Simulation summary

With HSE06, we obtain for Cu substituting for Ir in IrIn6 in P4/mmm (1 in 4) (remark: doubtful) an energy of substitution of 0.81 eV. Calculations on the (1 1 0) facet of Ag₅Zr in C2/m (slab thickness = 11.0 Å) with HSE06 yield a density of electronic states g(E) within roughly 0.2 eV on either side of the Fermi level of 0.406 states/eV per atom. Calculations on kesterite Cu2ZnGeS4 in I-4 with AM05 yield a calculated width of the largest electronic gap close to E_F of 0.724 eV and a calculated electronic gap between occupied and empty levels of 0.724 eV. In experiments on it, the band gap is 2.11 eV (10 K, optical transmission). Calculations on Y_V in B2 RuV (sublattice concentration 1/16) with HSE06 (remark: doubtful) yield a density of electronic states g(E) within roughly 0.4 eV on either side of the Fermi level of 0.889 states/eV per atom. Calculations on As_N (next to 1 Mo and 5 Ta) in MoTa₃N₄ in P2/m (sublattice concentration 1/16) with r²SCAN+SOC (remark: doubtful: it includes the strain energy of another functional's geometry) yield an energy of substitution of 4.53 eV. With LAK, we obtain for TaSrNO₂ in Pmc2₁ (remark: doubtful: it includes the strain energy of another functional's geometry) a formation energy of -2.74 eV per atom. Calculations on the (11-20) surface of RbNiBr3 in P63/mmc (14.5 Å film) with r²SCAN (remark: not the ground state) yield an E_vac − E_CBM of 4.51 eV. With PBEsol, we obtain for In_Sn in Sn₂Ag₄La₃Ge₂ in C2/m (sublattice concentration 1/6) an energy of substitution of 0.57 eV. Calculations on Rh₅Pd₃Mo in Imm2 with r²SCAN yield a density ρ of 12.08 g/cm³, an average nearest-neighbor distance ⟨d_NN⟩ of 2.669 Å, a lattice parameter a of 3.826 Å, a cell length b of 8.187 Å, a lattice parameter c of 8.163 Å and an average bond length from Pd to its 12 closest atoms of 2.724 Å. Calculations on BiIn₄P₃ in Imma with BLYP (remark: doubtful: it includes the strain energy of another functional's geometry) yield an excess enthalpy over a mechanical mixture of P42/mnm InBi and P42/mnm InP of 55.41 meV/atom. Calculations on Au_Mg (site 2 of 3) in MoMg₃O₆ in R3 (8.33% Au substitution) with PBEsol+U yield a total magnetization of the cell of 1 μB and a maximum spin magnetic moment on a single atom of 0.430 μB. With PBEsol, we obtain for a (100) film of Y3Sc7 (about 8 Å thick ({110} on the underlying cubic axes), with Zr for the outermost Sc) a density of electronic states g(E) within roughly 0.2 eV on either side of the Fermi level of 1.766 states/eV per atom.